Calculated properties

formula & space group & system & experimental value & method & remark & cell volume per atom [Å3/atom] \\
\hline
TaNbCN & Cm & at 4.5 GPa & - & DFT (PBE) & - & 11.1 \\
In$_{3}$Ga$_{2}$AlN$_{6}$ & Cm & +0.5% uniaxial strain along [001] & - & SevenNet-0 (machine-learned potential) & - & 13.7 \\
Cd$_{3}$S$_{2}$Se & P3m1 & - & - & PBE+D3(BJ) & - & 26.1 \\
Cd3ZnS3Se & R3m & +0.8% biaxial strain in the (10-10) plane & - & Stillinger-Weber (force field) & - & 24.5 \\
RbGaO$_{2}$ & Fd$\bar{3}$m & at 5 GPa & - & r2SCAN meta-GGA & - & 17.4 \\
NbMoSe$_{3}$Te & P3m1 & +2% biaxial strain in the (0001) plane & - & optB88-vdW & - & 24.1 \\
BaPbO3 & Imma & - & volume 15.44 Å³/atom (diffraction) & vdW-DF2 & - & 18.0 \\
LiMg$_{2}$Ga & Fm$\bar{3}$m & - & volume 17.72 Å³/atom (diffraction) & PBE+D3 & - & 18.2 \\
K$_{6}$NbSbSe$_{8}$ & R3 & - & - & r2SCAN meta-GGA & - & 32.6 \\
Li$_{2}$VNbO$_{6}$ & R3 & - & - & PET-OMAD-S (machine-learned potential) & - & 9.9 \\
ordered Ge$_{0.25}$Si$_{0.75}$O$_{2}$ & Pmmm & - & - & DFT-LDA & - & 8.1 \\
TmN & Fm$\bar{3}$m & - & volume 13.90 Å³/atom (diffraction) & SCAN & - & 13.8 \\
ScAgO$_{2}$ & R3m & - & - & DFT (PBEsol) & - & 12.9 \\
CoFeB & Ima2 & - & - & MACE-MPA-0 (machine-learned potential) & - & 8.8 \\
γ-WO$_{3}$ & - & +3% biaxial strain in the (001) plane & unstrained WO3 (P21/c): volume 13.22 Å³/atom (diffraction) & PET-OMat-S (machine-learned potential) & - & 15.1 \\
Zn2SnSiO6 & R3 & +2.4% biaxial strain in the (0001) plane & - & PET-MAD-S 1.6 (machine-learned potential) & - & 10.5 \\
MoCo & R$\bar{3}$m & - & - & RPBE & not the ground state & 13.6 \\
TaW2Co8Ni & Pmm2 & - & - & DFT (PBE) & - & 11.8 \\
ZrNbN$_{2}$ & P4/mmm & - & - & DFT (PBEsol) & - & 11.1 \\
SrFe$_{2}$HfO$_{6}$ & R32 & - & - & r2SCAN meta-GGA & - & 11.5 \\
Zn2Sn3O8 & P63mc & -2% biaxial strain in the (0001) plane & - & rigid-ion Morse (force field) & - & 11.8 \\
NiFe & P4/mmm & - & - & PET-OMat-S (machine-learned potential) & - & 11.2 \\
ReSSe & P6$_{3}$mc & - & - & PBE+D3(BJ) & - & 17.9 \\
Ba$_{3}$Ti$_{2}$SnO$_{9}$ & Cmmm & - & - & DFT (PBE) & - & 13.5 \\